First-principles data

CuPdRh6 in C2/m (+1.5% (001) biaxial strain) was studied in PBEsol, where its density of states N(E) averaged over approximately EF ± 0.4 eV equals 1.382 states/eV per atom, its total energy per atom referenced to zero strain equals 8.059 meV atom⁻¹ and its avg. in-plane stress (+ = tension) equals 6.203 GPa.
CdBe2HgTe4 in I-42m was studied in r2SCAN, where its electron effective mass equals 0.27 m₀.
gold(III) chloride in P21/c (+1% (001) biaxial strain) was studied in GW (G0W0 from r2SCAN), where its calculated band gap Eg equals 3.65 eV.
InGa7Se7S in P3m1 (at 3 GPa) was studied in rev-vdW-DF2, where its volume per atom equals 23.2 A^3/atom.
Bi3La6PSe2 in C2/m was studied in PBEsol, where its calculated band gap Eg equals 0.00 eV.
Within AM05, trigonal barium disilicide (-1.6% strain applied along the [11-20] axis) is found to have a density of states N(E) averaged over approximately EF ± 0.2 eV of 0.331 states/eV per atom and an average Fermi velocity of 5.738 10⁵ m/s.
Within PBEsol, CrFe5Pt in R3m is found to have a density of states N(E) averaged over approximately EF ± 0.2 eV of 1.303 states/eV per atom, a spin polarization ratio near the Fermi energy of -33.36 % and a maximum atom-resolved spin moment of 2.695 Bohr magnetons.
Sc2Cr2CSi2 in C2/m (+1% uniaxial strain along [001]) was studied in SevenNet-l3i5 (machine-learned potential) (remark: doubtful: it relaxed to a cell whose proportions differ from the given one's by over 8%), where its volume per atom equals 14.1 A^3/atom.
Within r2SCAN, GeHfN2O in I4mm is found to have a C13 of 102.0 GPa, a C33 of 318.8 GPa, a C44 of 20.61 GPa and an isotropic Poisson ratio (VRH) of 0.393.
Within HSE06, CoFe2Ni2Pt in P4mm is found to have a density of states N(E) averaged over approximately EF ± 0.2 eV of 0.338 states/eV per atom, a spin polarization ratio near the Fermi energy of -32.80 % and a maximum atom-resolved spin moment of 3.281 Bohr magnetons.
Within SevenNet-l3i5 (machine-learned potential), NbRu3 in I4/mmm (-2.4% uniaxial strain along [001]) is found to have a total energy per atom referenced to zero strain of 1.493 meV atom⁻¹ and an applied uniaxial stress (σ > 0 for tension) of -1.220 GPa.
Within AM05, Mg2O8Sb2Sr in R-3 is found to have an electron effective mass of 0.36 m₀.
Ba2Co3P3 in Immm (fixed Ba2Pd3P3 cell) was studied in r2SCAN, where its density of states N(E) averaged over approximately EF ± 0.4 eV equals 0.453 states/eV per atom, its spin polarization ratio near the Fermi energy equals -24.85 % and its maximum atom-resolved spin moment equals 1.746 Bohr magnetons.
Within PET-OMat-S (machine-learned potential), Cd3MnS3Se in P4/mmm (remark: not the ground state) is found to have a formation energy of -0.46 eV per atom.
Within PET-MAD-S 1.6 (machine-learned potential), ordered Si0.5Sn0.5 in P3m1 (-2.25% (0001) biaxial strain) is found to have a volume per atom of 26.5 A^3/atom.
In the lab, CuAlS2 (I-42d) shows a volume of 18.38 Å³/atom (diffraction). CuAlS2 in P63/mmc was studied in PET-OMAD-S (machine-learned potential), where its volume per atom equals 18.2 A^3/atom.
Within HSE06+D3, CClN in R3m is found to have a calculated band gap Eg of 7.43 eV.
Within HSE06, CuSr5 in P4/mmm is found to have a volume per atom of 46.5 A^3/atom.
Within PBEsol, Cd4SSe3 in Amm2 is found to have an electron effective mass of 0.06 m₀.
ScAuGa in P-62m was studied in LDA (remark: doubtful: it includes the strain energy of another functional's geometry), where its formation energy equals -0.80 eV per atom.
Ti3RuPt2Si3 in P3m1 was studied in MACE-MPA-0 (machine-learned potential), where its compression modulus equals 135 GPa.
PtS6Sn2 in P-3m1 was studied in r2SCAN+rVV10, where its C33 equals 28.06 GPa, its C44 equals 11.42 GPa and its isotropic Poisson ratio (VRH) equals 0.238.
Within HSE06+D3(BJ), C5H5NO3S in P21/c (external pressure of 4 GPa) is found to have an electron effective mass of 1.60 m₀.
Within r2SCAN, ordered Cr2In0.5Ga0.5 in P4/nmm (remark: doubtful: the cells may be in different spin or electronic states, so their differences needn't come from the stated change) is found to have a density of states N(E) averaged over approximately EF ± 0.4 eV of 0.500 states/eV per atom.